First-principles data

Ni3Cu5 in P2/m; SevenNet-0 (machine-learned potential); volume 11.4 Å³ per atom
TaCuIrCo in Pmmm; revPBE (remark: doubtful); density of states within about 0.2 eV of the Fermi level 0.213 states/eV per atom
HfTiS4 in I-4m2; LAK; volume 22.9 Å³ per atom
Ge5Si7 in P3m1; PET-OMat-S (machine-learned potential); volume 21.7 Å³ per atom
PtPdAuCd in P2/m, +3% biaxial strain in the (001) plane; SCAN; density of states within about 0.2 eV of the Fermi level 0.500 states/eV per atom; mean Fermi velocity 5.867 10⁵ m/s
Bi2TaSbO8 in Cm, under biaxial strain of +1.5% in the (010) plane; DFT-PBE; theoretical smallest direct gap 3.237 eV
Sr2ZrTiO6 in P4mm; DFT-PBEsol; density 5.213 g/cm³; mean distance to the nearest neighbour 2.100 Å; lattice constant a 4.003 Å; lattice constant c 8.158 Å; mean distance from the Sr site to its 4 nearest neighbours 2.642 Å
lanthanum aluminum oxide in I4/mcm, uniaxially strained by +3% along [001]; DFT-PBE; volume 11.2 Å³ per atom [observed: unstrained LaAlO3 (Pm-3m): volume = 11.08 Å³/atom (diffraction)]
Zr3MoSi4 in Pm; MACE-MPA-0 (machine-learned potential); bulk modulus 154 GPa
GaAlO3 in Cm, under biaxial strain of +1.5% in the (001) plane; DFT-PBE (remark: doubtful: it includes the strain energy of another functional's geometry); energy relative to the unstrained cell -2.221 meV/atom
NaLi5Bi2 in P3m1; PET-OMat-S+D3(BJ) (machine-learned potential); bulk modulus 27 GPa
Cs6NiCdO2 in P-6m2, under biaxial strain of -0.5% in the (10-10) plane; DFT-PBE (remark: doubtful); energy relative to the unstrained cell 0.148 meV/atom
Pb2ZrSnO6 in P4mm, in the unit cell of Pb2TiSnO6; DFT-PBEsol; mean distance to the nearest neighbour 2.100 Å; mean distance from the Zr site to its 6 nearest neighbours 2.037 Å
BaCaRuO4 in I4mm, biaxially strained by -3% in the (001) plane, cell otherwise fixed; DFT-PBEsol; mean distance to the nearest neighbour 2.087 Å; shortest distance from Ru to its first shell of neighbours 1.874 Å; longest distance from Ru to its first shell of neighbours 2.161 Å
PZT 50/50 in Pmm2; MACE-MPA-0 (machine-learned potential); shear modulus (Hill average) 24.03 GPa; Young's modulus (Hill average) 64.03 GPa; Poisson's ratio (Hill average) 0.332; longitudinal speed of sound in a polycrystal 3.614 km/s; transverse speed of sound in a polycrystal 1.812 km/s; elastic Debye temperature 246.8 K [observed: PbZr0.5Ti0.5O3 (alloy): shear modulus = 30 GPa (ceramic, sample possibly porous)]
WMo2 in P-3m1; DFT-r2SCAN; volume 15.7 Å³ per atom
NaNbOH3 in P-1; PET-MAD-S 1.6 (machine-learned potential); volume 11.5 Å³ per atom
Y2AgGa in P4/mmm, at p = 6 GPa; DFT-PBE; volume 21.9 Å³ per atom
WMoS2Se2 in P3m1, +2% uniaxial strain along [11-20]; GW (G0W0@PBEsol); theoretical band gap 1.12 eV [observed: WMoS2Se2 (alloy, P63/mmc): optical gap = 1.74 eV (nanostructure, UV-Vis absorbance)]
Li7TaO6 in R3; DFT (LDA); lattice constant a 5.444 Å; lattice constant c 14.41 Å; density 4.383 g/cm³; mean distance to the nearest neighbour 1.886 Å; shortest distance from O to its first shell of neighbours 1.827 Å; longest distance from O to its first shell of neighbours 2.050 Å
monoclinic hafnium dioxide, under biaxial strain of -1.5% in the (001) plane; DFT-PBEsol; volume 11.1 Å³ per atom [observed: unstrained HfO2 (P21/c): volume = 11.53 Å³/atom (diffraction)]
WSTe in P-6m2; DFT-PBEsol (remark: doubtful: the gap is so narrow that the bands may be crossed or inverted); theoretical smallest direct gap 0.151 eV
KCuH3 in I4/mcm, +2.4% axial strain along [110] at fixed cross-section; DFT-PBEsol (remark: doubtful: the cells may differ in a second way, such as a distortion that only some of them made, so their differences needn't come from the stated change; without LO-TO splitting); top optical phonon 1518 cm⁻¹
Mn6GaSn in P-6m2; MACE-MPA-0 (machine-learned potential); shear modulus (Hill average) 52.60 GPa; Young's modulus (Hill average) 126.5 GPa; elastic constant C11 165.6 GPa; elastic constant C12 62.02 GPa; elastic constant C13 13.91 GPa; elastic constant C33 139.1 GPa
Pb2HgS3 in P-3m1; DFT-PBE (remark: doubtful: the gap is so narrow that the bands may be inverted); hole mass (harmonic mean over directions) 0.339 m_e
PbSrTi2O6 in P-6m2; DFT-HSE06; theoretical band gap 3.06 eV [observed: Pb0.5Sr0.5TiO3 (alloy): optical gap = 3.55 eV (film)]
Pb2FeBiO6 in Fm-3m, at p = 5 GPa; DFT-PBEsol (remark: not the ground state; doubtful: the k-mesh, or the interpolation on it, may be too coarse); net moment 0.29 μB per atom
TiMo2TaSe8 in Pmm2; rVV10; energy of formation -0.68 eV per atom
RbMnOF3 in Pbam; PBE+U; energy of formation -2.45 eV per atom
Mo2Cr21B6 in Fm-3m; DFT-PBE; net moment 0.05 μB per atom
TiVO4 in Pc, uniaxially strained by +0.5% along [001]; LDA+U; net moment 0.17 μB per atom
Ca2BiTaO6 in I4/m, at p = 10 GPa; HSE06@PBE; theoretical band gap 3.55 eV